According to GGA-PBEsol, Mg3HgTe4 (P-43m) (at 4 GPa) has a cell volume per atom of 30.8 A^3/atom. In the lab, AgInSe2 (I-42d) shows a volume of 27.00 Å³/atom (diffraction). According to GGA-PBEsol, AgInSe2 (P3m1) has a cell volume per atom of 27.6 A^3/atom. According to PET-OMat-S (machine-learned potential), AlS (Pnnm) has a cell volume per atom of 23.7 A^3/atom. At the OFR2 level, YAu2As2 (P-3m1) shows a cell volume per atom of 21.1 A^3/atom. At the HSE06 hybrid DFT level, SnSi6C (P3m1) (at 5 GPa) shows a cell volume per atom of 18.2 A^3/atom. According to DFT-LDA, MgPtTe (F-43m) has a cell volume per atom of 20.5 A^3/atom. At the rVV10 level, ordered Bi2S0.5Se1.5Te (R3m) shows a cell volume per atom of 31.3 A^3/atom. At the optB88-vdW level, Ru2Rh (R32) shows a cell volume per atom of 13.8 A^3/atom. At the SOGGA level, TiHfCN (P4mm) shows a cell volume per atom of 10.8 A^3/atom. At the r2SCAN+rVV10+SOC level, As2S2Se (R-3m) shows a cell volume per atom of 21.3 A^3/atom. According to r2SCAN meta-GGA, PbGeSi6 (Cm) has a cell volume per atom of 22.5 A^3/atom. Experiment gives CuFeO2 (R-3m) a volume of 11.41 Å³/atom (diffraction). According to HSE06 hybrid DFT, delafossite CuFeO2 (R-3m) has a cell volume per atom of 11.4 A^3/atom. At the HISS level, ScLa2Y (I-4m2) shows a cell volume per atom of 34.8 A^3/atom. At the MS2 level, MgCu2GeTe4 (I-42m) (at 2 GPa) shows a cell volume per atom of 26.9 A^3/atom. According to Tersoff (force field), GeSi2 (I-4m2) ([001] axis strained uniaxially by +1.2%) has a cell volume per atom of 20.9 A^3/atom. According to r2SCAN meta-GGA, SrAg2PbS4 (I-42m) (+1.5% uniaxial strain along [100]) has a cell volume per atom of 23.9 A^3/atom.